DFT results

We ran r2SCAN on monoclinic In4P3As (Cm) (remark: doubtful: it includes the strain energy of another functional's geometry) and found that its ΔE_f is -0.38 eV atom⁻¹.
When monoclinic ZrTiSiGe (Pm) is calculated with PBEsol, the lattice parameter along the a axis is 5.199 Å, the b is 3.724 Å, the c is 13.61 Å, the mass per unit volume is 6.045 g/cc, the nearest-neighbor distance averaged over all atoms is 2.561 Å and the conventional unit-cell parameter β is 90.14 °.
We ran revPBE on cubic TlH (Fm-3m) and found that its calculated band-gap energy is 0.00 eV.
When Au (gold) (P = 16 GPa) is calculated with EAM (force field), the average volume per atom is 16.4 Å3/atom. In the lab, Au (Fm-3m) at ambient pressure shows a volume of 16.96 Å³/atom (diffraction).
When orthorhombic Co2NiSi6 (Immm) (+1% strain applied along the [001] axis) is calculated with GFN1-xTB (tight binding), the average volume per atom is 14.0 Å3/atom.
When Mg2Zn2STe3 (Pm) (+1.6% biaxial strain in the (001) plane) is calculated with PBEsol, the lattice parameter along the a axis is 7.480 Å, the b is 4.340 Å, the c is 7.449 Å, the mass per unit volume is 4.325 g/cc, the nearest-neighbor distance averaged over all atoms is 2.564 Å and the smallest first-neighbour distance of magnesium is 2.490 Å.
When monoclinic Pt4PdNi3Si8 (Pm) (-2.4% equibiaxial strain in (001), other strain components zero) is calculated with LDA, the density of states N(E) averaged over approximately E_F ± 0.4 eV is 0.248 states/eV per atom, the energy difference ΔE with respect to the unstrained lattice is 23.48 meV/atom and the average of the two in-plane principal stresses (tension taken as positive) is -12.19 GPa.
When a sheet of HgGeS2 (on the lattice of HgGeSe2) is calculated with r²SCAN+rVV10 (remark: doubtful), the conduction band minimum below the vacuum level is 5.50 eV.
When Ga4PSb3 (Pmm2) (on the lattice of In4PSb3) is calculated with LDA (remark: doubtful), the density of states N(E) averaged over approximately E_F ± 0.2 eV is 0.046 states/eV per atom.
When monoclinic Nb3CrN4 (C2/m) is calculated with PBEsol (remark: not the ground state), the ΔE_f is -0.98 eV atom⁻¹.
We ran r2SCAN on trigonal GaAl5P3As3 (P3m1) and found that its static ε_r is 10.2.
When tetragonal PbTi2ZrO6 (P4/mmm) is calculated with MACE-MPA-0 (machine-learned potential), the ΔE_f is -2.54 eV atom⁻¹.
When MgZnGe2O4 (Pm) (Pm order with 42% unlike pairs) is calculated with r2SCAN, the average volume per atom is 13.6 Å3/atom.
We ran PBEsol on tetragonal PtCoNi6 (P4/mmm) and found that its mass per unit volume is 11.40 g/cc, its nearest-neighbor distance averaged over all atoms is 2.454 Å, its lattice parameter along the a axis is 3.542 Å, its c is 7.037 Å and its average distance from the Pt site to its 12 nearest neighbors is 2.540 Å.
When chalcopyrite cadmium silicon diarsenide is calculated with PBEsol, the min. optical phonon freq. at Γ (imag. as negative) is 43.93 cm-1.
We ran WC on rhombohedral MoCoAl10 (R-3) (biaxially strained by +1.6% in the (0001) plane) and found that its density of states N(E) averaged over approximately E_F ± 0.4 eV is 0.471 states/eV per atom.